Mg₂SmNd (Fm-3m, cubic) / PET-OMat-S (machine-learned potential) / enthalpy of formation: -0.11 eV atom⁻¹
PtAu (P-6m2, hexagonal) / DFT-r2SCAN (remark: doubtful) / electronic density of states near the Fermi level (within about 0.2 eV): 0.459 states/eV per atom
ordered Ge₀.₅Sn₀.₅O₂ (Pmn2₁, orthorhombic) / PBEsol0 / calculated VBM–CBM gap: 3.79 eV
HfZrTi2Si4 (Pm), -1.5% uniaxial strain along [001] / DFT-PBE / electronic density of states near the Fermi level (within about 0.2 eV): 0.290 states/eV per atom / strain energy: 1.890 meV atom⁻¹ / axial stress under uniaxial loading (tensile positive): -2.529 GPa
SnSeTe, isolated sheet, keeping the MoSeTe lattice / RPBE (remark: doubtful) / electron work function: 5.76 eV
Zr₂SnGeO₈ (Cmm2, orthorhombic) / MACE-MPA-0 (machine-learned potential) / volume: 12.2 Å³/atom
gray antimony (Sb), biaxially strained by +2.25% in the (0001) plane / WC / lowest optical phonon frequency at Γ (imaginary shown as negative): 65.20 cm-1
ordered Cs₀.₅Rb₁.₅Se₃ (Cm, monoclinic), biaxially strained by -3% in the (001) plane / HSE06@PBE / calculated VBM–CBM gap: 1.23 eV
CuCo₂Ni (P-6m2, hexagonal) / DFT-r2SCAN / magnetization M: 1.07 μ_B/atom
R8 Ge (R-3), at 2.5 GPa / GFN1-xTB (tight binding) / volume: 21.6 Å³/atom [experiment: Ge (Fd-3m) at ambient pressure: volume 22.64 Å³/atom (298 K, diffraction)]
Ge₅C₃ (P-43m, cubic), [001] axis strained uniaxially by -2% / DFT-PBE / strain energy: 3.455 meV atom⁻¹ / axial stress under uniaxial loading (tensile positive): -3.501 GPa
TiMnO₄ (Cmmm, orthorhombic) / DFT-PBE / magnetization M: 0.50 μ_B/atom
α-elemental tin / DFT-PBE / bulk modulus K: 36 GPa [experiment: bulk modulus 42.6 GPa (α (diamond cubic))]
Rb4PtPdF12 (R-3m), at 3 GPa / DFT-PBE / (V − V0)/V0: -12.54 %
Sc₃GaO₆ (R3, rhombohedral) / SevenNet-l3i5 (machine-learned potential) / volume: 11.5 Å³/atom
Rb3Ge3Br2ClI6 (Cm) / DFT-PBEsol / unit-cell parameter a: 13.45 Å / b: 8.256 Å / c-axis length: 9.968 Å / D_calc: 4.301 g cm⁻³ / mean nearest-neighbour distance: 2.874 Å / β angle of the conventional unit cell: 93.49 degrees
copper monoxide (P4₂/mmc, tetragonal) / LAK / volume: 11.3 Å³/atom [experiment: CuO (C2/c): volume 10.13 Å³/atom (diffraction)]
Si₂GeO₆ (C222, orthorhombic), (100) biaxial strain, ε∥ = +2%, ε⊥ = 0 / DFT (LDA) / calculated VBM–CBM gap: 4.18 eV
calcite-type aluminium orthoborate (R-3c, rhombohedral) / DFT-r2SCAN / lowest optical phonon frequency at Γ (imaginary shown as negative): 322.2 cm-1
Na₂Mn₂PAs (P4mm, tetragonal), ↑↓↑↓ spin stacking of (100) planes / DFT-r2SCAN (remark: doubtful: it includes the strain energy of another functional's geometry) / total energy relative to the ferromagnetically initialized calculation: -747.2 meV per Mn atom
LaBiAl2O6 (R32), +2% biaxial strain in the (0001) plane / optB88-vdW / calculated VBM–CBM gap: 2.64 eV
Pb₄SSeTe₂ (R3m, rhombohedral), biaxially strained by +1% in the (0001) plane / mBJ / CBM effective mass: 0.18 m0
FeMn₂Ni (P4/mmm, tetragonal) / DFT (LDA) / Debye temperature from elastic constants: 670.6 K
Co₃Pd₃In₂Sn₂ (Pmm2, orthorhombic) / PET-OMat-S (machine-learned potential) / volume: 17.7 Å³/atom
MoZrV₂Si₄ (Pmm2, orthorhombic), keeping the HfZrV₂Si₄ lattice / DFT-r2SCAN / mean nearest-neighbour distance: 2.558 Å / mean distance between the molybdenum site and the 12 closest atoms: 2.833 Å
ordered MgS₀.₈Te₀.₂ (R3m, rhombohedral) / PET-OMAD-S+D3(BJ) (machine-learned potential) / lowest optical phonon frequency at Γ (imaginary shown as negative): 31.79 cm-1
Na5CoSO2 (P4/mmm), -1% biaxial strain in the (001) plane / DFT-PBE / maximum local spin moment: 1.759 Bohr magnetons / strain energy: 0.947 meV atom⁻¹ / direction-averaged in-plane stress σip (positive for tension): -0.718 GPa
NbW2S6, sheet, +1% biaxial strain in its plane / GFN1-xTB (tight binding) / calculated VBM–CBM gap: 0.00 eV
LuIn₃ (Pm-3m, cubic), biaxially strained by -2.4% in the (001) plane / DFT-PBEsol / volume: 22.3 Å³/atom [experiment: unstrained LuIn3 (Pm-3m): volume 23.59 Å³/atom (diffraction)]
Li₂TaNbO₆ (R-3, rhombohedral), biaxially strained by +2% in the (0001) plane / PBE0@PBE / calculated Eg^dir: 5.481 eV
LaFe₃Sn₂ (P6/mmm, hexagonal), biaxially strained by -0.8% in the (0001) plane / DFT-PBE / magnetization M: 0.99 μ_B/atom
Hf₂SnSiO₈ (I-4m2, tetragonal) / DFT-PBEsol / lowest optical phonon frequency at Γ (imaginary shown as negative): 53.11 cm-1